Crystal  Symmetry  Case  Theory  Remark  Result  experiment
HgCuSTe  P3m1  -  MACE-MPA-0 (machine-learned potential)  -  bulk modulus 47 GPa  -
AgInPCl  P3m1  +1.5% biaxial strain in the (10-10) plane  PET-OMAD-S+D3(BJ) (machine-learned potential)  -  lowest optical phonon at the zone centre (negative if imaginary) 31.17 cm⁻¹  -
zinc-blende AlN  -  -  GW (G₀W₀@PBE)  -  calculated smallest direct gap 5.744 eV  AlN (F-43m): smallest direct gap 5.93 eV (film, spectroscopic ellipsometry)
GeSi2O6  C222  +2.25% biaxial strain in the (001) plane  PBE+D3(BJ)  -  volume 15 Å³/atom  -
ordered Si₀.₅Ge₀.₅  R3̄m  -  rev-vdW-DF2  -  shear modulus (Hill average) 54.87 GPa; Young's modulus (Hill average) 131.7 GPa; elastic constant C11 153.6 GPa; elastic constant C12 37.59 GPa; elastic constant C13 28.62 GPa  -
ordered InAs₀.₅P₀.₅  P4̄m2  -1.2% biaxial strain in the (001) plane  HSEsol+SOC  -  calculated band gap 0.7 eV  -
NiO  P4/nmm  -  rev-vdW-DF2  -  volume 10 Å³/atom  NiO (Fm-3m): volume 9.12 Å³/atom (diffraction)
ordered Ge₀.₈₇₅Si₀.₁₂₅  P3m1  -0.5% biaxial strain in the (0001) plane  PBE0  -  calculated band gap 1.2 eV  -
Ti4O7Te  Pmm2  -  MACE-MPA-0 (machine-learned potential)  -  volume 14 Å³/atom  -
Sn2Si3  Cm  -1% biaxial strain in the (001) plane  PBEsol  -  volume 25 Å³/atom  -
CoMnAs₂  Pmn2₁  at 8 GPa  LAK  -  magnetic moment 1.0 μB/atom  -
B2 TiPt  Pm3̄m  -  r²SCAN  doubtful  mean Fermi velocity 4.055 10⁵ m/s  -
Ta₂NbVO₁₀  Pm  -  PET-OMat-S (machine-learned potential)  without LO-TO splitting  highest zone-center phonon 971 cm-1  -
RuCuAl  F4̄3m  -3% biaxial strain in the (111) plane  RPBE  -  energy relative to the unstrained cell 8.623 meV/atom  -
Sc5Al2P7  C2/m  -1% biaxial strain in the (010) plane  PET-OMAD-S (machine-learned potential)  -  volume 17 Å³/atom  -
ordered Mg₀.₅Zn₀.₅O  Pm  +2.25% shear strain between [001] and [010]  HSE06@PBE  -  calculated band gap 3.4 eV  Mg0.5Zn0.5O (alloy): band gap 4.5 eV (film)
MgCrO₄  Cmcm  -  SevenNet-0 (machine-learned potential)  -  volume 13 Å³/atom  volume 11.78 Å³/atom (diffraction)
MoSe2  -  sheet  r²SCAN  -  mean distance to the nearest neighbour 2.550 Å; height between the outermost atoms 3.384 Å; lattice constant a 3.303 Å; mean distance from the Mo site to its 6 nearest neighbours 2.550 Å  -
ordered In₀.₅Sc₀.₅N  P3m1  -  SevenNet-0 (machine-learned potential)  -  lowest optical phonon at the zone centre (negative if imaginary) 69.14 cm⁻¹  -
vacancy-ordered double perovskite Cs₂SnCl₆  -  -  r²SCAN  -  density 3.444 g/cm³; mean distance to the nearest neighbour 2.733 Å; lattice constant a 10.48 Å; mean distance from the Cs site to its 12 nearest neighbours 3.710 Å  a = 10.372 Å (cubic vacancy-ordered perovskite, powder XRD)
CdIn₂SnO₆  P6̄m2  -  SevenNet-l3i5 (machine-learned potential)  -  volume 14 Å³/atom  -
In₂Hf₂O₇  C2/m  -  PBEsol  -  calculated band gap 2.5 eV  -
Nb₂O₅  P2/m  -  PBEsol  -  energy relative to the I4/mmm structure -121.4 meV/atom  -
ZrTaMo₂Se₈  -  2D form  r²SCAN  -  work function 5.7 eV  -